Calculated properties

Crystal & Symmetry & Case & Method & Remark & Result & experimental value \\
\hline
monoclinic CuPb$_{2}$As$_{3}$ & No. 9 & - & DFT (PBEsol) & without LO-TO splitting & highest phonon wavenumber at q = 0 (without LO–TO splitting) 246 cm-1 & - \\
rhombohedral perovskite BiAlO$_{3}$ & - & - & hybrid DFT (HSE06) & - & computed bandgap energy 4.09 eV & - \\
tetragonal Hf$_{3}$Ni$_{2}$Cu & No. 123 & - & SevenNet-l3i5 (machine-learned potential) & - & bulk modulus K 156 GPa & - \\
tetragonal GaAlPSb & No. 115 & - & DFT (PBEsol) & - & ΔE$_{f}$ -0.23 eV atom⁻¹ & - \\
hexagonal ScAuO$_{2}$ & No. 194 & biaxially strained by -0.5% in the (0001) plane & DFT (PBEsol) & - & lattice constant a 3.197 angstrom; length of lattice vector c 12.16 angstrom; crystal density 8.449 g/cm³; mean nearest-neighbour distance 2.053 angstrom; min. Au–1NN distance 2.037 angstrom; distance from gold to the furthest atom in its first coordination sphere 2.037 angstrom & - \\
Zn2RhCoHf8 & I4/mmm & - & DFT (LDA) & - & near-Fermi-level density of states (DOS, window half-width ≈ 0.4 eV) 0.723 states/eV per atom; largest single-site spin moment (m$_{max}$) 0.001 μB & - \\
monoclinic ScWN$_{3}$ & No. 6 & - & DFT (PBEsol) & - & volume 13.4 Å^3/atom & - \\
tetragonal La$_{3}$O$_{4}$Br & No. 123 & - & DD-r2SCANH & - & computed smallest direct gap 5.173 eV & - \\
tetragonal Mg$_{3}$ZnS$_{4}$ & No. 123 & - & DFT (r2SCAN) & - & volume 17.2 Å^3/atom & - \\
orthorhombic Zr$_{3}$C & No. 71 & - & MACE-MPA-0 (machine-learned potential) & - & volume 19.0 Å^3/atom & - \\
cubic Y$_{6}$SnGeC$_{2}$ & No. 225 & - & DFT (LDA) & without LO-TO splitting & highest phonon wavenumber at q = 0 (without LO–TO splitting) 512 cm-1 & - \\
cubic Ba$_{2}$ScFeO$_{6}$ & No. 225 & - & r2SCAN-L & not the ground state & total magnetic moment per atom 0.30 μB/atom & - \\
tetragonal HfTiNbN$_{3}$ & No. 107 & - & OFR2 & - & ΔE$_{f}$ -1.73 eV atom⁻¹ & - \\
monoclinic InB$_{3}$Sb$_{2}$As$_{2}$ & No. 8 & - & PET-OMAD-S (machine-learned potential) & - & bulk modulus K 88 GPa & - \\
3R-AgGaO$_{2}$ & - & - & DFT (PBEsol) & doubtful & average high-frequency dielectric constant 6.338; static refractive index n(0) averaged over directions 2.518 & - \\
monoclinic GeSiN$_{2}$O & No. 9 & at the lattice parameters of TiSiN$_{2}$O & MVS & - & computed bandgap energy 4.04 eV & - \\
orthorhombic B$_{4}$PAsSb$_{2}$ & No. 38 & biaxially strained by +1.5% in the (010) plane & B3LYP & - & computed bandgap energy 1.94 eV & - \\
Pt & Fm-3m & -0.5% biaxial strain in the (110) plane & DFT (PBEsol) & - & volume 15.0 Å^3/atom & unstrained Pt (Fm-3m): volume = 15.08 Å³/atom (diffraction) \\
In4AsN2P & Cm & - & hybrid DFT (HSE06) & - & computed bandgap energy 0.00 eV & - \\
Sr2AgO2Br & R-3m & - & DFT (PBEsol) & - & lowest optical-branch frequency at the BZ center (negative for an imaginary mode) 53.99 cm-1; average high-frequency dielectric constant 3.979; static refractive index n(0) averaged over directions 1.995; double refraction (n$_{e}$ − n$_{o}$) -0.029 & - \\
monoclinic Sr$_{2}$N$_{2}$Cl & No. 15 & biaxially strained by -3% in the (001) plane & DFT (r2SCAN) & - & near-Fermi-level density of states (DOS, window half-width ≈ 0.2 eV) 0.422 states/eV per atom; E(ε) − E(0) 11.41 meV per atom; avg. in-plane stress (+ = tension) -3.345 GPa & - \\
orthorhombic AuCa & No. 63 & - & PET-OMAD-S (machine-learned potential) & without LO-TO splitting & highest phonon wavenumber at q = 0 (without LO–TO splitting) 196 cm-1 & - \\
Ga3AlAs2Bi2 & Pmm2 & - & DFT (PBEsol) & - & bulk modulus K 53 GPa & - \\
B2 RhAl & No. 221 & -3% (110) biaxial strain, out-of-plane dimension fixed & HSE03 & - & near-Fermi-level density of states (DOS, window half-width ≈ 0.2 eV) 0.177 states/eV per atom; mean Fermi speed 7.645 10⁵ m/s; E(ε) − E(0) 41.43 meV per atom; avg. in-plane stress (+ = tension) -18.36 GPa & - \\